Simulation summary

Compound, Space group, System, lab value, Method, Remark, Result
BaAl2PtAu, I4mm, -, -, r2SCAN+SOC, -, mean density of states in a window of roughly ±0.2 eV centred on E_F 0.508 states/eV per atom
IrSbP, P21/c, -, -, SevenNet-0 (machine-learned potential), -, G_Hill 27.49 GPa; Hill Young's modulus E_H 76.68 GPa; polycrystalline Poisson's ratio ν (Hill average) 0.395; longitudinal wave velocity of the polycrystalline aggregate 3.986 km/s; aggregate shear-wave velocity V_S 1.664 km/s; Θ_D (elastic) 209.2 K
Ti₅TaC₃, R3, -, -, PBEsol, -, mean density of states in a window of roughly ±0.2 eV centred on E_F 0.940 states/eV per atom; elastic stiffness c11 352.5 GPa; elastic stiffness c12 51.83 GPa; elastic stiffness c13 66.50 GPa; elastic stiffness c33 304.9 GPa; elastic stiffness c44 3.35 GPa
Cd₃Mg₂Se₃Te₂, R3m, uniaxial [0001] strain of -2.4%, -, HSE06, -, "computed direct gap E_g,dir 1.321 eV; energy relative to the unstrained structure 3.124 meV atom⁻¹; σ (uniaxial, tension positive) -1.342 GPa"
RhV₈, I4/mmm, uniaxial [001] strain of -1.2%, -, PET-OMat-S (machine-learned potential), -, min. optical phonon freq. at Γ (imag. as negative) 144.0 1/cm
TlAgNa₂Br₆, R3, -, -, PET-OMat-S (machine-learned potential), -, bulk modulus K 22 GPa
HgCs₂SiSe₄, I-4, -, -, PBEsol, -, bulk modulus K 23 GPa
CsAgPo, P4/nmm, "+3% biaxial strain in the (001) plane, other dimensions held", -, PBEsol+D3(BJ)-ATM+SOC, -, energy relative to the unstrained structure 8.937 meV atom⁻¹; avg. in-plane stress (+ = tension) 1.304 GPa
IrCdRbIBr₃Cl₂, P1, -, -, PET-MAD-S 1.6 (machine-learned potential), -, aggregate shear-wave velocity V_S 1.193 km/s; Θ_D (elastic) 123.0 K
PtSn₃S₄Se₂Te₂, Cm, -, -, rVV10, doubtful: the gap is so narrow that the bands may be inverted, harmonic mean of the directional hole effective masses 0.217 m_0
ScRu2RhB2, Cmmm, -, -, BLYP, -, E_form -0.5 eV/atom
Cu₂Ca₂SbAs, P-6m2, -, -, PET-OMAD-S (machine-learned potential), -, min. optical phonon freq. at Γ (imag. as negative) 41.80 1/cm
TiAg₂K₂S₄, C222, -, -, HSE12s+SOC, without LO-TO splitting, highest-frequency Γ mode without LO–TO splitting 426 1/cm
PTaO₄, Cm, -, -, SevenNet-l3i5 (machine-learned potential), without LO-TO splitting, highest-frequency Γ mode without LO–TO splitting 873 1/cm
Zn₃MgSe₄, P-43m, -, -, PBEsol, -, elastic stiffness c44 32.87 GPa; polycrystalline Poisson's ratio ν (Hill average) 0.326; longitudinal wave velocity of the polycrystalline aggregate 4.397 km/s; aggregate shear-wave velocity V_S 2.235 km/s; Θ_D (elastic) 261.0 K
SrLiNaBr₄, Cm, -, -, DD-RSH-CAM, -, "computed direct gap E_g,dir 7.374 eV"
Cu2CdZnO4, I-42m, -, -, PBEsol+DMFT, -, max. long-lived d moment (PM state) 0.806 Bohr magnetons; max. instantaneous d moment 0.926 Bohr magnetons
Sc₂PN, P4/mmm, 4.5 GPa, -, PET-OMat-S (machine-learned potential), -, cell volume per atom 15 Å³/atom
CoCu₂SiS₄, Pc, -, -, r2SCAN, not the ground state, largest local spin magnetic moment μ_spin 2.317 Bohr magnetons
Ti2TaMo3, P3m1, -, -, PBEsol, -, E_form -0.1 eV/atom
Al₉Co₂Sr, P6/mmm, -, -, TM, -, cell volume per atom 17 Å³/atom
manganese dioxide, Pnnm, -, MnO2 (P42/mnm): volume = 9.24 Å³/atom (diffraction), r2SCAN, -, cell volume per atom 9 Å³/atom
Cd₂MgSSe₂, P3m1, -, -, PBEsol, -, min. optical phonon freq. at Γ (imag. as negative) 55.59 1/cm
Sn₂Ni₃Cu₃, Fmmm, -3% equibiaxial strain in (100), -, PBEsol, -, mean density of states in a window of roughly ±0.2 eV centred on E_F 0.506 states/eV per atom; energy relative to the unstrained structure 13.84 meV atom⁻¹; avg. in-plane stress (+ = tension) -6.308 GPa